Calculated properties

Compound & Symmetry & Case & Functional & Remark & Result & measured \\
\hline
Cd3HgZn3Se7 & R3m & - & DFT-PBEsol & doubtful: the gap is so narrow that the bands may be crossed or inverted & theoretical E$_{gap}$ 0.10 eV & - \\
Ga2O3 & Ia-3 & - & GFN1-xTB (tight binding) & - & atomic volume 10.8 Å^3/atom & Ga2O3 (C2/m): volume 10.44 Å³/atom (273 K, diffraction) \\
Br4 Cl2 Cs1 Li1 Sn1 & C2, monoclinic & - & PBEsol+D3(BJ) & - & atomic volume 32.7 Å^3/atom & - \\
Ag1 Li1 Y2 & P4/mmm, tetragonal & - & DFT-HSE06 & without LO-TO splitting & highest Γ-point phonon frequency 340 cm-1 & - \\
Cd1 In2 Se2 Te2 & C2, monoclinic & - & SCAN+rVV10 & - & hole effective mass (harmonic mean over directions) 0.215 m0 & - \\
Cd3 Mg1 S1 Te3 & P3m1, trigonal & - & MACE-MPA-0 (machine-learned potential) & without LO-TO splitting & highest Γ-point phonon frequency 263 cm-1 & - \\
Ca1 Sb2 V1 & R3m, rhombohedral & - & MACE-MPA-0 (machine-learned potential) & doubtful: it relaxed to a cell whose proportions differ from the given one's by over 8% & lowest zone-centre optic mode frequency (negative when imaginary) 97.59 cm-1 & - \\
Sr2NCl & R-3m & - & DFT-r2SCAN & - & formation energy from the elements -1.69 eV per atom & - \\
ordered AlP$_{0.8}$Sb$_{0.2}$ & R3m, rhombohedral & - & DFT-r2SCAN & - & crystallographic density D$_{x}$ 2.854 g/cc; nearest-neighbor distance averaged over all atoms 2.395 Å; cell parameter a 3.965 Å; c-axis lattice parameter 48.78 Å; mean distance d$_{avg}$ of the 4 nearest atoms from the Al site 2.435 Å & - \\
Ba3Au2Cd2As4 & P-3m1 & on the lattice of Ba3Au2Zn2As4 & DFT-HSE06 & - & lowest zone-centre optic mode frequency (negative when imaginary) 35.52 cm-1 & - \\
Ca4HfGe3O12 & P-1 & - & GW (G0W0@HSE06) & - & theoretical E$_{gap}$ 5.90 eV & - \\
Cu4 Rh1 Ti1 & F-43m, cubic & - & SOGGA & - & density of states N(E) averaged over approximately E$_{F}$ ± 0.2 eV 0.745 states/eV per atom & - \\
Al3 Pt1 Zr2 & P3m1, trigonal & - & r2SCAN+SOC & - & formation energy from the elements -0.28 eV per atom & - \\
Cl4 S1 Sc4 Se3 & Fmm2, orthorhombic & +2% biaxial strain in (001), no Poisson relaxation & DD-RSH-CAM & - & theoretical E$_{gap}$ 3.30 eV & - \\
Cu2 S3 Te1 V1 & Cm, monoclinic & +1.5% biaxial strain in (001), no Poisson relaxation & r2SCAN+D3(BJ) & without LO-TO splitting & highest Γ-point phonon frequency 471 cm-1 & - \\
Br2 I1 Rb1 & R-3m, rhombohedral & - & SG4 & - & theoretical E$_{gap}$ 1.87 eV & - \\
Au3 Ga4 Pt1 & P4/mmm, tetragonal & - & DFT-r2SCAN & - & atomic volume 16.6 Å^3/atom & - \\
purple plague (AuAl2) & Fm-3m & +1.2% biaxial strain in the (001) plane & DFT-PBEsol & without LO-TO splitting & highest Γ-point phonon frequency 275 cm-1 & - \\
ordered Sn$_{0.1}$Ge$_{0.3}$Si$_{0.6}$ & Imm2, orthorhombic & (100) in-plane biaxial strain of +3% & DFT-r2SCAN & - & longest Ge bond length in the first coordination shell 2.634 Å; strain perpendicular to the (100) plane -1.145 % & - \\
Br1 Cl1 F2 Pb2 & P4mm, tetragonal & - & AM05 & - & effective mass of electrons 0.42 m0 & - \\
As1 In3 P2 & P3m1, trigonal & - & DFT-r2SCAN & - & atomic volume 26.6 Å^3/atom & - \\
Ba2 O6 Ru1 Zn1 & Fm-3m, cubic & uniaxial ε_[111] = +2%, ε$_{⊥}$ = 0 & DFT-r2SCAN & not the ground state & total magnetic moment per atom 0.20 μ_B/atom & - \\
F6 Pd1 Tl2 & Fm-3m, cubic & -0.75% axial strain in the [110] direction & DFT-r2SCAN & - & crystallographic density D$_{x}$ 6.711 g/cc; nearest-neighbor distance averaged over all atoms 2.161 Å; smallest first-neighbour distance of fluorine 1.918 Å; longest F bond length in the first coordination shell 1.919 Å; strain averaged over the two transverse directions 0.272 % & - \\
Y4Se5S & P-1 & - & DFT-r2SCAN & - & crystallographic density D$_{x}$ 4.603 g/cc; nearest-neighbor distance averaged over all atoms 2.799 Å; cell parameter a 6.977 Å; b 6.982 Å; c-axis lattice parameter 7.009 Å; mean separation ⟨d⟩ between selenium and its 4 closest neighbors 2.853 Å & - \\
Pb3Cd2SeTe4 & R-3m & - & DFT-r2SCAN & - & effective mass of electrons 0.16 m0 & - \\
K2 Li2 S4 Th1 & C2/m, monoclinic & - & DFT-PBEsol & - & polycrystalline shear modulus in the Voigt-Reuss-Hill approximation 16.52 GPa; Young's modulus E in the Hill approximation 42.55 GPa; polycrystalline Poisson's ratio ν (Hill average) 0.288; longitudinal wave speed c$_{L}$ in a polycrystal 3.962 km s⁻¹; isotropic aggregate V$_{S}$ 2.161 km s⁻¹ & - \\
La3SeS2 & P-3m1 & - & DFT-PBEsol & - & c$_{33}$ 113.0 GPa; c$_{44}$ 69.52 GPa; Drude plasma energy ħω_p averaged over directions 4.835 eV; Drude ħω_p (ab-plane component) 4.804 eV; Drude ħω_p (c-axis component) 4.896 eV; ρ$_{0λ}$ averaged over transport directions 13.76 10⁻¹⁶ Ω m² & - \\
CdHgS2 & P-4m2 & at 2 GPa & Stillinger-Weber (force field) & - & lowest zone-centre optic mode frequency (negative when imaginary) 60.51 cm-1 & - \\
Al3 As2 Ga1 Sb2 & Pmm2, orthorhombic & - & PET-MAD-S 1.6 (machine-learned potential) & - & atomic volume 26.0 Å^3/atom & - \\
SiWO5 & C2/c & - & DFT-PBEsol & - & effective mass of electrons 1.01 m0 & - \\
ordered Sn$_{0.625}$Si$_{0.375}$ & Cm, monoclinic & - & PET-OMat-S (machine-learned potential) & - & formation energy from the elements 0.14 eV per atom & - \\
As2 La1 Ru1 & R-3m, rhombohedral & - & DFT-PBEsol & - & atomic volume 19.6 Å^3/atom & - \\